Formula; Symmetry; Case; Functional; Result; experimental value
2H-NbSe2; #194; free-standing 2D crystal, thickness of 2 layers; rev-vdW-DF2; electron work function 5.80 eV; NbSe2 (P63/mmc): work function 5.9 eV
Cd2SeTe; P3m1; (11-20) surface, 8.9 Å film; HSE06@PBE; electron affinity 3.79 eV; -
Sc2AlN3(10-10) slab; #164; 13.4 Å thin film; GGA-PBEsol; ionization potential (IP) 3.97 eV; -
In6Te2Se3S; Cm; -; PET-OMAD-S+D3(BJ) (machine-learned potential); formation enthalpy -0.36 eV atom⁻¹; -